Calculated properties

Task: estimate the r²SCAN result for MnNi3ScZr in R3m.
Answer: mass per unit volume 7.13 g/cm3, decomposition energy (negative if stable) 17 meV/atom, cohesive energy (E_coh) 4.88 eV atom⁻¹ and N(EF) 0.77 per eV per atom

Task: estimate the HSE06 result for SnO2 in Cmmm.
Answer: average volume per atom 13.0 Å^3/atom
In experiments on SnO2 (P42/mnm), the volume is 11.92 Å³/atom (diffraction).

Q: What does r²SCAN give for As3Rh3Ti2V in I-4m2?
A: The average energy of the filled Rh d states is -3.71 eV.

Task: estimate the r2SCAN+rVV10 result for PbBi2TeS3 in R-3m.
Answer: heat of formation -0.45 eV atom⁻¹